Simulation summary

## orthorhombic InTa2Se2S2 (space group No. 44)
r²SCAN results
lattice constant a: 3.424 Å
lattice constant b: 16.05 Å
lattice constant c: 5.885 Å
density: 7.174 g/cm³
mean distance to the nearest neighbour: 2.591 Å
shortest distance between two atoms: 2.444 Å

## hexagonal GaInO3 (space group No. 194)
r²SCAN results
lattice constant a: 3.329 Å
lattice constant c: 12.07 Å
measured: a = 3.31, c = 12.039 Å (database record of J. Inorg. Nucl. Chem. 30)

## monoclinic Y3Ag2Al7 intermetallic (space group No. 12)
r²SCAN results
lattice constant a: 9.588 Å
lattice constant b: 5.533 Å
lattice constant c: 9.319 Å

## orthorhombic Fe6B2Si (space group No. 71), Co substitutional on Fe (CoFe) (10-fold site), 1 out of 24
r²SCAN results
lattice constant a: 6.685 Å
lattice constant b: 6.861 Å
lattice constant c: 7.813 Å
mean distance from the doped site to its 10 nearest neighbours: 2.415 Å
change in volume per atom: -0.296 %